First-principles data

r2SCAN meta-GGA gives PrRhGe3 in I4mm, No. 107 a plasma frequency of 4.1 eV, an rms Fermi velocity of 0.64 ×10⁶ m/s, a total density of states at EF (spin up + spin down) of 0.32 per eV per atom, an Eliashberg coupling constant λ of 0.43, a transport electron-phonon coupling constant of 0.42 and a λtr-weighted median phonon energy of 13 meV. r2SCAN meta-GGA gives CaRu2P2 in I4/mmm, No. 139 a plasma frequency of 4.2 eV, an rms Fermi velocity of 0.66 ×10⁶ m/s, a total density of states at EF (spin up + spin down) of 0.25 per eV per atom, an Eliashberg coupling constant λ of 0.29, a transport electron-phonon coupling constant of 0.32 and a λtr-weighted median phonon energy of 18 meV. PBEsol + SOC predicts that PdPt2Sn4 in R-3m, No. 166 has an a-axis plasma energy of 6.5 eV and an ωp (E ∥ c) of 4.0 eV. r2SCAN meta-GGA gives Pd2AgZn in P4/mmm an a-axis plasma energy of 6.5 eV and an ωp (E ∥ c) of 6.7 eV. r2SCAN meta-GGA gives BaTl2 in P6_3/mmc, No. 194 an a-axis plasma energy of 1.9 eV and an ωp (E ∥ c) of 1.3 eV. r2SCAN meta-GGA predicts that ZnTi4N3 in P6_3/mmc, No. 194 has a plasma frequency of 3.1 eV, an rms Fermi velocity of 0.28 ×10⁶ m/s, an electron–phonon coupling-weighted log-average phonon energy ħω_log of 17 meV, a ħω̄_2 of 31 meV, an EPC constant λ × second moment of the phonon energy ⟨ω²⟩ of 710 meV² and an energy below which phonons contribute 50% of the EPC constant λ of 21 meV. PBEsol + SOC predicts that bismuth-IV has an a-axis plasma energy of 3.7 eV, a plasma frequency along the b axis of 4.1 eV and an ωp (E ∥ c) of 4.3 eV. r2SCAN meta-GGA predicts that Sr2Rh2Zn3 in C2/m has a plasma frequency of 3.8 eV, an rms Fermi velocity of 0.53 ×10⁶ m/s, a total density of states at EF (spin up + spin down) of 0.42 per eV per atom, an Eliashberg coupling constant λ of 0.33, a transport electron-phonon coupling constant of 0.33 and a λtr-weighted median phonon energy of 12 meV. r2SCAN meta-GGA predicts that La3Pd4Si4 in Immm, No. 71 has a plasma frequency of 3.5 eV, an rms Fermi velocity of 0.37 ×10⁶ m/s, a total density of states at EF (spin up + spin down) of 0.71 per eV per atom, an Eliashberg coupling constant λ of 0.73, a transport electron-phonon coupling constant of 0.77 and a λtr-weighted median phonon energy of 12 meV. Experiment gives it an electron–phonon coupling constant of 0.52 (polycrystal, by McMillan's formula, McMillan formula with mu* = 0.13). r2SCAN meta-GGA predicts that NiAs-type IrSn in P63/mmc has a plasma frequency of 6.5 eV, an rms Fermi velocity of 0.92 ×10⁶ m/s, a total density of states at EF (spin up + spin down) of 0.37 per eV per atom, an Eliashberg coupling constant λ of 0.35, a transport electron-phonon coupling constant of 0.36 and a λtr-weighted median phonon energy of 9.0 meV. DFT (PBEsol) predicts that NiPt in Pmma, No. 51 has a plasma frequency of the majority-spin carriers of 4.6 eV, a majority-spin electronic density of states N_↑(EF) of 0.30 per eV per atom, a λep for majority-spin carriers of 0.16, a spin-resolved λtr for the majority channel of 0.16, a minority-spin plasma energy of 4.2 eV and a minority-spin electronic density of states N_↓(EF) of 1.28 per eV per atom. r2SCAN meta-GGA predicts that IrAuSn2 in P-3m1, No. 164 has a plasma frequency of 6.5 eV, an rms Fermi velocity of 0.95 ×10⁶ m/s, a total density of states at EF (spin up + spin down) of 0.38 per eV per atom, an Eliashberg coupling constant λ of 0.49, a transport electron-phonon coupling constant of 0.48 and a λtr-weighted median phonon energy of 8.0 meV. PBEsol + SOC gives TiAl3-type TaGa3 a plasma frequency of 2.2 eV, an rms Fermi velocity of 0.43 ×10⁶ m/s, an electron–phonon coupling-weighted log-average phonon energy ħω_log of 15 meV, a ħω̄_2 of 17 meV, an EPC constant λ × second moment of the phonon energy ⟨ω²⟩ of 46 meV² and an energy below which phonons contribute 50% of the EPC constant λ of 15 meV. r2SCAN meta-GGA predicts that Zr2NiAs2 in P6_3/mmc, No. 194 has an a-axis plasma energy of 2.3 eV and an ωp (E ∥ c) of 2.3 eV. r2SCAN meta-GGA predicts that Sc3RhGaAl2Ge2 in Amm2 has a plasma frequency of 2.7 eV, an rms Fermi velocity of 0.41 ×10⁶ m/s, a total density of states at EF (spin up + spin down) of 0.29 per eV per atom, an Eliashberg coupling constant λ of 0.29, a transport electron-phonon coupling constant of 0.31 and a λtr-weighted median phonon energy of 23 meV. r2SCAN meta-GGA predicts that LaIn3 in Pm-3m has a plasma frequency of 6.0 eV, an rms Fermi velocity of 0.79 ×10⁶ m/s, a total density of states at EF (spin up + spin down) of 0.58 per eV per atom, an Eliashberg coupling constant λ of 0.58, a transport electron-phonon coupling constant of 0.58 and a λtr-weighted median phonon energy of 9.3 meV. Experiment gives LaIn3 (Pm-3m) an electron–phonon coupling constant of 0.44 (by McMillan's formula, from Tc and heat capacity). PBEsol + SOC predicts that LaRhSn in P-62m has a plasma frequency of 2.6 eV, an rms Fermi velocity of 0.25 ×10⁶ m/s, an electron–phonon coupling-weighted log-average phonon energy ħω_log of 11 meV, a ħω̄_2 of 13 meV, an EPC constant λ × second moment of the phonon energy ⟨ω²⟩ of 120 meV² and an energy below which phonons contribute 50% of the EPC constant λ of 12 meV. r2SCAN meta-GGA predicts that SrNi2P2 in I4/mmm, No. 139 has an a-axis plasma energy of 5.6 eV and an ωp (E ∥ c) of 3.2 eV. r2SCAN meta-GGA gives CaMg2Rh in Pnma a plasma frequency of 3.8 eV, an rms Fermi velocity of 0.50 ×10⁶ m/s, an electron–phonon coupling-weighted log-average phonon energy ħω_log of 15 meV, a ħω̄_2 of 19 meV, an EPC constant λ × second moment of the phonon energy ⟨ω²⟩ of 93 meV² and an energy below which phonons contribute 50% of the EPC constant λ of 13 meV. r2SCAN meta-GGA predicts that full-Heusler Ni2ZrSn has a plasma frequency of 4.0 eV, an rms Fermi velocity of 0.44 ×10⁶ m/s, an electron–phonon coupling-weighted log-average phonon energy ħω_log of 8.3 meV, a ħω̄_2 of 11 meV, an EPC constant λ × second moment of the phonon energy ⟨ω²⟩ of 87 meV² and an energy below which phonons contribute 50% of the EPC constant λ of 7.8 meV. DFT (PBEsol) predicts that Rh2Ga9 in Pc has a plasma frequency of 3.1 eV, an rms Fermi velocity of 0.50 ×10⁶ m/s, a total density of states at EF (spin up + spin down) of 0.24 per eV per atom, an Eliashberg coupling constant λ of 0.53, a transport electron-phonon coupling constant of 0.54 and a λtr-weighted median phonon energy of 11 meV. r2SCAN meta-GGA gives CaGaSn in P6_3/mmc, No. 194 a plasma frequency of 1.7 eV, an rms Fermi velocity of 0.55 ×10⁶ m/s, an electron–phonon coupling-weighted log-average phonon energy ħω_log of 12 meV, a ħω̄_2 of 15 meV, an EPC constant λ × second moment of the phonon energy ⟨ω²⟩ of 23 meV² and an energy below which phonons contribute 50% of the EPC constant λ of 10 meV. r2SCAN meta-GGA gives iridium (Ir) in P6_3/mmc, No. 194 an a-axis plasma energy of 9.0 eV and an ωp (E ∥ c) of 8.6 eV. r2SCAN meta-GGA predicts that LaPdTl in P-62m, No. 189 has a plasma frequency of 3.3 eV, an rms Fermi velocity of 0.35 ×10⁶ m/s, a total density of states at EF (spin up + spin down) of 0.81 per eV per atom, an Eliashberg coupling constant λ of 0.64, a transport electron-phonon coupling constant of 0.66 and a λtr-weighted median phonon energy of 9.0 meV.